Computed values

We ran hybrid DFT (HSE06) on cubic Li₃N and found that its calculated band gap Eg is 4.95 eV. As measured, Li3N (P6/mmm) has a band gap of 2.2 eV (300 K).
When LaFe2PN (space group Cmcm) is calculated with DFT (r2SCAN), the calculated band gap Eg is 0.00 eV.
We ran DD-r2SCANH with spin-orbit coupling on Cu₃PSeS₃ (space group P2₁, monoclinic) and found that its calculated band gap Eg is 1.81 eV. Experiment gives Cu3PSeS3 (Pmn21) a band gap of 2.06 eV (photoelectrochemical analysis).
When the beryllium nickel oxide BeNi₂O₅ (space group P3m1, trigonal) is calculated with hybrid DFT (HSE06), the calculated band gap Eg is 1.48 eV.
We ran an optimally tuned hybrid on brookite TiO₂ (space group Pbca, orthorhombic) and found that its calculated band gap Eg is 4.00 eV. In experiments on TiO2 (Pbca), the band gap is 3.2 eV (brookite, direct).
When the potassium bismuth platinum oxide KBiPt₂O₆ (space group C2/m, monoclinic) is calculated with r2SCAN+rVV10, the calculated band gap Eg is 0.53 eV.
We ran hybrid DFT (HSE06) on LiLuZnAs2 (space group P3m1) and found that its calculated band gap Eg is 0.94 eV.
When the lithium bismuth fluoride LiBiF₆ (space group P4₂/m, tetragonal) is calculated with hybrid DFT (HSE06), the calculated band gap Eg is 5.39 eV.
We ran DFT (r2SCAN) on ordered LuSn₁.₅Ge₀.₅ (space group Pmma, orthorhombic) and found that its calculated band gap Eg is 0.00 eV.
When Cs3LiGe4 (space group Cmcm) is calculated with hybrid DFT (HSE06), the calculated band gap Eg is 1.41 eV.
We ran r2SCAN+U on Mn₇Li₁₅SbO₂₄ (space group C2, monoclinic) and found that its calculated band gap Eg is 2.57 eV.
When the lithium scandium titanium oxide LiScTiO₄ (space group Cm, monoclinic) is calculated with r2SCANh, the calculated band gap Eg is 3.78 eV.
We ran hybrid DFT (HSE06) on the strontium cadmium hafnium oxide SrCdHf₂O₆ (space group Pmn2₁, orthorhombic) and found that its calculated band gap Eg is 4.65 eV.
When the scandium magnesium hydride ScMg₂H₇ (space group I4/mmm, tetragonal) is calculated with DFT (r2SCAN), the calculated band gap Eg is 0.00 eV.
We ran DFT-PBE on Sc₂Pt₃Sn₃ intermetallic (space group P6₃/mcm, hexagonal) and found that its calculated band gap Eg is 0.00 eV.
We ran hybrid DFT (HSE06) on the bismuth chloride BiCl₃ (space group P6₃/m, hexagonal) and found that its calculated band gap Eg is 4.01 eV.
We ran DFT (r2SCAN) on WMn₈Ni intermetallic (space group P4/m, tetragonal) and found that its calculated band gap Eg is 0.00 eV.
When the bismuth telluride Bi₄Te₃ (space group P3̄m1, trigonal) is calculated with r2SCAN+rVV10, the calculated band gap Eg is 0.00 eV.
We ran DFT-PBE on the rubidium thallium lutetium fluoride RbTlLuF₅ (space group C222₁, orthorhombic) and found that its calculated band gap Eg is 5.01 eV.
When TlBaGeH (space group P3m1, trigonal) is calculated with hybrid DFT (HSE06), the calculated band gap Eg is 0.24 eV.
When the potassium sodium gold oxide KNa₂AuO₂ (space group Pnnm, orthorhombic) is calculated with DD-r2SCANH with spin-orbit coupling, the calculated band gap Eg is 4.83 eV.
When Er5C2N2 (space group R-3m) is calculated with DFT (r2SCAN) (remark: 4f levels left out), the calculated band gap Eg is 0.00 eV.
When GdNBr₃ (space group F222, orthorhombic) is calculated with DFT (r2SCAN), the calculated band gap Eg is 3.50 eV.
When Bi2Al5Se8Br5 (space group P3m1) is calculated with r2SCAN+D4, the calculated band gap Eg is 0.45 eV.
We ran DFT (r2SCAN) on KNaCd3O4 (space group Cm) and found that its calculated band gap Eg is 0.83 eV.
We ran hybrid DFT (HSE06) on the cadmium gold oxide CdAu₂O₂ (space group C2/c, monoclinic) and found that its calculated band gap Eg is 0.51 eV.
When the indium titanium bromide In₂TiBr₆ (space group I4/m, tetragonal) is calculated with hybrid DFT (HSE06), the calculated band gap Eg is 1.74 eV.
We ran DFT (r2SCAN) on Na2HgF6 (space group P-31m) and found that its calculated band gap Eg is 1.32 eV.
When Si2O(SO4)3 (space group R-3c) (start: r²SCAN) is calculated with GW (G₀W₀@r2SCAN), the calculated band gap Eg is 10.16 eV.
We ran hybrid DFT (HSE06) on the beryllium aluminum sulfide BeAl₂S₄ (space group Pc, monoclinic) and found that its calculated band gap Eg is 4.54 eV.
We ran DFT (r2SCAN) on the beryllium fluoride BeF₂ (space group I4̄2d, tetragonal) and found that its calculated band gap Eg is 9.31 eV.
We ran hybrid DFT (HSE06) on KRb₂BF₆ (space group Fm3̄m, cubic) and found that its calculated band gap Eg is 8.61 eV.